{"formula": "trigonal MoTa2", "sg": "P-3m1", "case": "cell parameters taken from NbTa2", "xc": "PBEsol", "remark": "without LO-TO splitting", "highest-frequency Γ mode without LO–TO splitting [cm-1]": 183}
{"formula": "trigonal Al4TeSeS2", "sg": "P3m1", "xc": "PBEsol+D3(BJ)+SOC", "remark": "without LO-TO splitting", "highest-frequency Γ mode without LO–TO splitting [cm-1]": 469}
{"formula": "rhombohedral Na2ClBr", "sg": "R-3m", "case": "+1% (10-10) biaxial strain", "xc": "PBE", "remark": "without LO-TO splitting", "highest-frequency Γ mode without LO–TO splitting [cm-1]": 195}
{"formula": "2H-germanium", "case": "+2.4% biaxial strain in (0001), no Poisson relaxation", "xc": "PBEsol", "remark": "without LO-TO splitting", "highest-frequency Γ mode without LO–TO splitting [cm-1]": 282, "experiment": "unstrained Ge (4-layer polytype, P63/mmc): highest zone-centre phonon 299 cm⁻¹ (powder, Raman)"}
{"formula": "wurtzite aluminium antimonide", "case": "-1.5% (10-10) biaxial strain", "xc": "LDA", "remark": "without LO-TO splitting", "highest-frequency Γ mode without LO–TO splitting [cm-1]": 337, "experiment": "unstrained AlSb (F-43m): highest zone-centre phonon 319 cm⁻¹ (infrared reststrahlen reflectivity)"}
{"formula": "hexagonal HfSiC2", "sg": "P63mc", "xc": "SevenNet-0 (machine-learned potential)", "remark": "without LO-TO splitting", "highest-frequency Γ mode without LO–TO splitting [cm-1]": 794}
{"formula": "tetragonal MgCrO2", "sg": "P4/mmm", "xc": "MACE-MPA-0 (machine-learned potential)", "remark": "not the ground state; without LO-TO splitting", "highest-frequency Γ mode without LO–TO splitting [cm-1]": 713}
{"formula": "orthorhombic MgTiGeO5", "sg": "Amm2", "xc": "rigid-ion Morse (force field)", "remark": "without LO-TO splitting", "highest-frequency Γ mode without LO–TO splitting [cm-1]": 893}
{"formula": "hexagonal Mo2TiN3", "sg": "P-6m2", "xc": "PBEsol", "remark": "without LO-TO splitting", "highest-frequency Γ mode without LO–TO splitting [cm-1]": 587}
{"formula": "cubic Ba2ZrTiO6", "sg": "Fm-3m", "case": "+1.5% (001) biaxial strain", "xc": "PBEsol", "remark": "without LO-TO splitting", "highest-frequency Γ mode without LO–TO splitting [cm-1]": 760}
{"formula": "cubic strontium titanium oxide", "sg": "Pm-3m", "case": "+1.5% (001) biaxial strain", "xc": "LDA", "remark": "without LO-TO splitting", "highest-frequency Γ mode without LO–TO splitting [cm-1]": 565, "experiment": "unstrained SrTiO3 (cubic perovskite, Pm-3m): highest zone-centre phonon 546.1 cm⁻¹ (single crystal, 300 K, FTIR reflectivity)"}
{"formula": "tetragonal Sc2Ru3Co3C2", "sg": "P-4m2", "xc": "PBE", "remark": "without LO-TO splitting", "highest-frequency Γ mode without LO–TO splitting [cm-1]": 690}
{"formula": "L10 TiGa", "case": "-2.4% (001) biaxial strain", "xc": "PET-MAD-S 1.6 (machine-learned potential)", "remark": "without LO-TO splitting", "highest-frequency Γ mode without LO–TO splitting [cm-1]": 276}
{"formula": "NiAs-type NiTe", "sg": "P63/mmc", "case": "-3% uniaxial strain along [0001], other dimensions held", "xc": "PBEsol", "remark": "without LO-TO splitting", "highest-frequency Γ mode without LO–TO splitting [cm-1]": 254}
{"formula": "tetragonal Hf2Nb3N5", "sg": "I4/mmm", "xc": "SevenNet-0 (machine-learned potential)", "remark": "without LO-TO splitting", "highest-frequency Γ mode without LO–TO splitting [cm-1]": 586}
{"formula": "HgZnSe2", "sg": "R3m", "case": "+2% biaxial strain in the (0001) plane", "xc": "Stillinger-Weber (force field)", "remark": "without LO-TO splitting", "highest-frequency Γ mode without LO–TO splitting [cm-1]": 310}
{"formula": "tetragonal BaCaF2Cl2", "sg": "P4mm", "case": "+1.6% uniaxial deformation along [001]", "xc": "LDA", "remark": "without LO-TO splitting", "highest-frequency Γ mode without LO–TO splitting [cm-1]": 322}
{"formula": "PbSrTi2O6", "sg": "Fm-3m", "case": "on the lattice of BaSrTi2O6", "xc": "MACE-MPA-0+D3(BJ) (machine-learned potential)", "remark": "without LO-TO splitting", "highest-frequency Γ mode without LO–TO splitting [cm-1]": 776}
{"formula": "cubic AlGa3P4", "sg": "P-43m", "case": "+3% biaxial strain in (001), no Poisson relaxation", "xc": "PET-OMAD-S (machine-learned potential)", "remark": "without LO-TO splitting", "highest-frequency Γ mode without LO–TO splitting [cm-1]": 387}
{"formula": "marcasite-type ruthenium diantimonide", "sg": "Pnnm", "case": "+2% (001) biaxial strain", "xc": "PBEsol", "remark": "without LO-TO splitting", "highest-frequency Γ mode without LO–TO splitting [cm-1]": 228}
{"formula": "cubic LiPd2Zn", "sg": "Fm-3m", "xc": "PET-OMAD-S (machine-learned potential)", "remark": "without LO-TO splitting", "highest-frequency Γ mode without LO–TO splitting [cm-1]": 398}
{"formula": "rhombohedral In2GaAlO6", "sg": "R3", "xc": "SevenNet-0 (machine-learned potential)", "remark": "without LO-TO splitting", "highest-frequency Γ mode without LO–TO splitting [cm-1]": 625}
{"formula": "cubic BZO", "xc": "PBE", "remark": "without LO-TO splitting", "highest-frequency Γ mode without LO–TO splitting [cm-1]": 469, "experiment": "highest zone-centre phonon 516 cm⁻¹ (cubic perovskite, single crystal, infrared reflectivity with Kramers-Kronig analysis)"}
{"formula": "zinc-blende CdS", "sg": "F-43m", "case": "+2% uniaxial strain along [111], other dimensions held", "xc": "AM05", "remark": "without LO-TO splitting", "highest-frequency Γ mode without LO–TO splitting [cm-1]": 228, "experiment": "CdS (F-43m): highest zone-centre phonon 246 cm⁻¹ (film, 4.1 nm, 100 K, in situ resonant Raman)"}
{"formula": "zircon lutetium vanadate", "xc": "PET-OMAD-S (machine-learned potential)", "remark": "without LO-TO splitting", "highest-frequency Γ mode without LO–TO splitting [cm-1]": 853, "experiment": "highest zone-centre phonon 901 cm⁻¹ (Raman)"}
{"formula": "CaF2-type nickel disilicide", "xc": "LDA", "remark": "without LO-TO splitting", "highest-frequency Γ mode without LO–TO splitting [cm-1]": 333}
{"formula": "δ-TaN", "sg": "Fm-3m", "xc": "PET-OMat-S (machine-learned potential)", "remark": "without LO-TO splitting", "highest-frequency Γ mode without LO–TO splitting [cm-1]": 392}
{"formula": "rhombohedral BiRuO3", "sg": "R3c", "xc": "PET-OMat-S (machine-learned potential)", "remark": "without LO-TO splitting", "highest-frequency Γ mode without LO–TO splitting [cm-1]": 527}
{"formula": "tetragonal FePb2", "sg": "P42/mnm", "xc": "PBE", "remark": "doubtful; without LO-TO splitting", "highest-frequency Γ mode without LO–TO splitting [cm-1]": 224}
{"formula": "trigonal WCoGe", "sg": "P3112", "xc": "MACE-MPA-0 (machine-learned potential)", "remark": "without LO-TO splitting", "highest-frequency Γ mode without LO–TO splitting [cm-1]": 221}
{"formula": "SnS2", "case": "sheet, +0.75% biaxial strain in its plane", "xc": "PET-OMat-S (machine-learned potential)", "remark": "without LO-TO splitting", "highest-frequency Γ mode without LO–TO splitting [cm-1]": 342}
{"formula": "rhombohedral Hf3Si3N8", "sg": "R-3m", "xc": "PET-OMat-S+D3(BJ) (machine-learned potential)", "remark": "without LO-TO splitting", "highest-frequency Γ mode without LO–TO splitting [cm-1]": 898}